Computed values

r2SCAN+SOC gives the (1 1 0) facet of Heusler ScPd2Sn (No. 225) (9.2 Å thick film) a surface energy of 1.23 J/m².

hybrid DFT (HSE06) predicts that the (100) surface of Sn3Sb2As (I4/mmm) (8.5 Å film) has a calculated band gap of 0.00 eV.

DFT (r2SCAN) gives the (010) surface of Ca2ZrO4 (Pbam) (19.6 Å film) an ionization potential of 5.07 eV.

DFT (r2SCAN) gives an Au_Ru center in Ru2B3 (No. 194) (substituted fraction x = 1/16) a lattice constant a of 2.934 Å, a lattice constant c of 12.74 Å, a mean distance from the doped site to its 7 nearest neighbours of 2.278 Å and a change in volume per atom of 1.548 %.

MACE-MPA-0+D3(BJ) (machine-learned potential) predicts that Ca2PbI6 (No. 162) has an elastic constant C44 of 3.28 GPa and a Poisson's ratio (Hill average) of 0.303.

hybrid DFT (HSE06) gives ordered Sn0.5Ge0.5Se (No. 14) a calculated band gap of 1.29 eV.

rMS-RPBEl predicts that the (0 0 1) facet of Y5AuTe4 (No. 87) (6.1 Å thick film) has a work function of 3.07 eV.

DFT (PBEsol) gives an Au_Al center in G-phase MnAl12 (x_Au = 2.08%) a density of states within about 0.4 eV of the Fermi level of 0.322 states/eV per atom.

hybrid DFT (HSE06) predicts that a V_Ga[0] center (10-fold site) in YRh2PdGa4 (No. 166) (32 atoms per supercell, pure elements as reference) (remark: doubtful: it includes the strain energy of another functional's geometry) has a formation energy of 1.40 eV.

DFT (r2SCAN) predicts that a neutral Zr-on-Ti antisite (site 2 of 3) in Zr5Ti3N8 (P2/m) (32-atom cell) has a mean outward shift of the defect site's first shell of neighbours of 0.055 Å and a largest shift of a host atom of 0.056 Å.

r2SCAN+SOC predicts that the (010) surface of Au3In5Sn (Imm2) (13.9 Å film) (remark: doubtful: it includes the strain energy of another functional's geometry) has a surface energy of 0.69 J/m².

MS0 gives an Ag_i[0] center in Y4Ag (No. 87) (calculated in a cell of 25 atoms) a density of states within about 0.4 eV of the Fermi level of 1.266 states/eV per atom.

HISS gives the (0 0 1) facet of LaZnGa3 (No. 11) (11.4 Å thick film) a work function of 4.59 eV.

hybrid DFT (HSE06) gives a (110)-oriented film of Ca4Al2N (about 8 Å thick, orientation given in the ordered crystal's axes, with barium in place of the outermost calcium) a work function of 2.23 eV.

hybrid DFT (HSE06) gives the (110) surface of HfPdCuIn (F-43m) (13.6 Å film) (remark: doubtful: it includes the strain energy of another functional's geometry) a surface energy of 1.65 J/m².

DFT (LDA) predicts that LiO3 (No. 44) has a volume of 8.7 Å³ per atom. Experiment gives LiO3 (Imm2) a volume of 9.78 Å³/atom (diffraction).

DFT (PBEsol) gives Fe substituting for Co (next to 9 Co and 3 Ni) in Co3PdNi (R3m) (16.7% Fe) (remark: doubtful: differences from other cells or methods may come from unequal k-meshes, smearings or other settings) a net spin moment of the cell of 12.88 μB.

DFT (r2SCAN) predicts that a V_Ag[0] center (5-fold site) in Ag3As2O8 (No. 2) (calculated in a cell of 26 atoms) has a mean outward shift of the defect site's first shell of neighbours of 0.167 Å and a largest shift of a host atom of 0.501 Å.

SevenNet-l3i5 (machine-learned potential) gives a neutral Ga vacancy (site 4 of 4) in Ga4AlP3As2 (Cm) (30-atom cell, from the pure elements) a formation energy of 2.93 eV.

DFT (r2SCAN) gives a Ru_Nb[0] center in NbRuFePt (No. 47) (calculated in a cell of 32 atoms) a mean outward shift of the defect site's first shell of neighbours of -0.035 Å and a largest shift of a host atom of 0.084 Å.

hybrid DFT (HSE06) predicts that an As_Te center (site 1 of 2) in ordered PbS0.4Te0.6 (No. 12) (substituted fraction x = 1/9) (remark: doubtful: it includes the strain energy of another functional's geometry) has a substitution energy of 1.54 eV.

r2SCAN+D3(BJ) predicts that PtSe2Br2 (No. 12) has a formation energy of -0.49 eV per atom.

DFT (LDA) gives the (1 0 0) facet of IrAu2Zn5 (No. 139) (6.0 Å thick film) (remark: doubtful: the cells may differ in a second way, such as a distortion that only some of them made, so their differences needn't come from the stated change) a work function of 4.26 eV.

sX-LDA gives Ca8Ta8SO27 (Pmm2) a calculated widest gap near the Fermi level of 2.684 eV and a calculated gap between filled and empty levels of 2.684 eV.

vdW-DF3-opt1 predicts that the (10-10) facet of La3In2Ge (No. 164) (9.3 Å thick film) has a work function of 3.27 eV.

rMS-RPBEl predicts that a (10-10)-oriented film of ordered Ba0.5Sr0.5 (thickness ≈ 11 Å, Ca substituted for the outermost Ba) has a density of states within about 0.2 eV of the Fermi level of 1.387 states/eV per atom.

r2SCAN+D3(BJ) predicts that a neutral Pt vacancy (site 2 of 3) in Pt5PdSe12 (C2/m) (36-atom cell) (remark: doubtful: the average over energy may be far from the value at the Fermi level itself, and can even change the other way) has a density of states within about 0.4 eV of the Fermi level of 0.184 states/eV per atom.

DFT (LDA) predicts that an Ag_V[0] center in Ag2V3S6Se (No. 157) (calculated in a cell of 36 atoms) has a density of states within about 0.4 eV of the Fermi level of 0.351 states/eV per atom.

PET-OMat-S (machine-learned potential) predicts that a Fe_Ir center in Nb3Ir (No. 223) (substituted fraction x = 1/8) has a substitution energy of 1.77 eV.

OFR2 predicts that a V_Sc[0] center (14-fold site) in Mg5Sc3 (No. 139) (32-atom supercell, Mg-rich conditions) (remark: doubtful: it includes the strain energy of another functional's geometry) has a formation energy of 1.21 eV.

hybrid DFT (HSE06) predicts that a V_Cr[0] center (14-fold site) in Cr8Ru (No. 139) (calculated in a cell of 27 atoms) has a density of states within about 0.4 eV of the Fermi level of 0.551 states/eV per atom.

DFT (r2SCAN) gives a Cd_Pd center in Ag2PdSn (No. 187) (substituted fraction x = 1/9) a lattice constant a of 3.049 Å, a lattice constant c of 9.398 Å, a mean distance from the doped site to its 12 nearest neighbours of 2.952 Å and a change in volume per atom of 0.686 %.